{"formula": "Fe3Pb4O8I", "sg": "P4/mmm, no. 123", "case": "under an applied pressure of 3 GPa", "xc": "DFT-r2SCAN", "net spin moment [Bohr magnetons per atom]": 0.92}
{"formula": "Zr2V2Se7Te", "sg": "Pm, no. 6", "case": "cell parameters taken from Hf2Zr2Se7Te", "xc": "vdW-DF2", "net spin moment [Bohr magnetons per atom]": 0.19}
{"formula": "Al5Ni3Co3Ge", "sg": "Cmm2, no. 35", "xc": "DFT-r2SCAN", "net spin moment [Bohr magnetons per atom]": 0.22}
{"formula": "Zn8NbMn3", "sg": "P3m1, no. 156", "xc": "vdW-DF2", "remark": "doubtful: the result may owe much to the strain of another method's geometry", "net spin moment [Bohr magnetons per atom]": 0.65}
{"formula": "MnPd4Ag", "sg": "P-1", "xc": "HSE12s", "net spin moment [Bohr magnetons per atom]": 0.00}
{"formula": "GdSH", "sg": "P-6m2", "xc": "SCAN+rVV10", "net spin moment [Bohr magnetons per atom]": 2.33}
{"formula": "PdNiCo2Fe", "sg": "P-1, no. 2", "case": "P-1 ordered phase, 80% dissimilar pairs", "xc": "DFT-r2SCAN", "net spin moment [Bohr magnetons per atom]": 1.51}
{"formula": "CuAl2-type iron digermanide", "xc": "DFT-PBEsol", "net spin moment [Bohr magnetons per atom]": 0.35}
{"formula": "Ni4Co2FeMn", "sg": "Pmm2, no. 25", "case": "ε_biax = -4.5% in the (001) plane", "xc": "DFT-r2SCAN", "net spin moment [Bohr magnetons per atom]": 1.58}
{"formula": "MnAl (manganese aluminum)", "sg": "P4/mmm, no. 123", "xc": "DFT-r2SCAN", "net spin moment [Bohr magnetons per atom]": 1.33}
{"formula": "NiCo2Fe9", "sg": "P4/mmm, no. 123", "xc": "DFT-PBEsol", "net spin moment [Bohr magnetons per atom]": 2.21}
{"formula": "FeRuBi2O6", "sg": "P4/mmm, no. 123", "case": "under an applied pressure of 10 GPa", "xc": "DFT-r2SCAN", "net spin moment [Bohr magnetons per atom]": 0.62}
{"formula": "NiCaO3", "sg": "Pm-3m, no. 221", "xc": "r²SCAN+SOC", "remark": "doubtful", "net spin moment [Bohr magnetons per atom]": 0.14}
{"formula": "CrSCl (chromium sulfide chloride)", "sg": "Pmmn, no. 59", "xc": "DFT-HSE06", "net spin moment [Bohr magnetons per atom]": 1.00}
{"formula": "Al2NiCo", "sg": "Fm-3m, no. 225", "case": "cell parameters taken from NiAgAl2", "xc": "PBEsol+SOC", "net spin moment [Bohr magnetons per atom]": 0.22}
{"formula": "OsCoBa2O6", "sg": "Fm-3m, no. 225", "xc": "DFT (LDA)", "net spin moment [Bohr magnetons per atom]": 0.39}
{"formula": "BaCo2Si", "sg": "P63/mmc", "xc": "HSE12", "net spin moment [Bohr magnetons per atom]": 0.95}
{"formula": "MnLi2Cl4", "sg": "I-4, no. 82", "xc": "TASK", "net spin moment [Bohr magnetons per atom]": 0.71}
{"formula": "Ga2Co2ZrHfMg2", "sg": "P-4m2, no. 115", "case": "cell parameters taken from Mg2HfZrRh2Ga2", "xc": "GAM", "net spin moment [Bohr magnetons per atom]": 0.31}
{"formula": "AuFe4Ta", "sg": "F-43m, no. 216", "xc": "WC", "net spin moment [Bohr magnetons per atom]": 1.02}
{"formula": "Au3Cu3Ni2", "sg": "P2/m, no. 10", "xc": "AM05+SOC", "net spin moment [Bohr magnetons per atom]": 0.04}
{"formula": "V2MgSr3O9", "sg": "P-3m1, no. 164", "xc": "DFT-r2SCAN", "net spin moment [Bohr magnetons per atom]": 0.00}
{"formula": "Pd8CoCuIn6", "sg": "I4/mmm", "xc": "DFT-PBEsol", "net spin moment [Bohr magnetons per atom]": 0.11}
{"formula": "CoFeVSi", "sg": "P4_222, no. 93", "observed": "CoFeVSi (alloy, Fm-3m): saturation moment per atom = 0.525 μB (film, 10 K, saturation magnetisation)", "xc": "DFT-r2SCAN", "net spin moment [Bohr magnetons per atom]": 0.49}
{"formula": "PtFeSe", "sg": "P-3m1, no. 164", "xc": "HSE06+D3(BJ)", "net spin moment [Bohr magnetons per atom]": 1.10}
{"formula": "Cr2Se3 (chromium(III) selenide)", "sg": "P-31c, no. 163", "xc": "DFT-r2SCAN", "net spin moment [Bohr magnetons per atom]": 1.20}
{"formula": "SnVS2Se2", "sg": "Pm, no. 6", "case": "ε_biax = +1.5% in the (100) plane", "xc": "DFT (LDA)", "net spin moment [Bohr magnetons per atom]": 0.08}
{"formula": "Ni2PdFeN", "sg": "P4/mmm, no. 123", "xc": "DFT-r2SCAN", "net spin moment [Bohr magnetons per atom]": 0.86}
{"formula": "MgMnCoPt", "sg": "P-42m", "case": "+1% biaxial strain in the (100) plane", "xc": "DFT-r2SCAN", "net spin moment [Bohr magnetons per atom]": 1.31}
{"formula": "UAsTe", "sg": "P4/nmm, no. 129", "observed": "UAsTe (I4/mmm): saturation moment per atom = 0.43 μB (magnetization)", "xc": "r²SCAN-L", "net spin moment [Bohr magnetons per atom]": 0.82}
{"formula": "Cu5Ag4Co", "sg": "P3m1, no. 156", "xc": "DFT (LDA)", "net spin moment [Bohr magnetons per atom]": 0.16}
{"formula": "Fe3As2O8", "sg": "P-1", "case": "-1% biaxial strain in the (001) plane", "xc": "r²SCAN+rVV10", "net spin moment [Bohr magnetons per atom]": 0.92}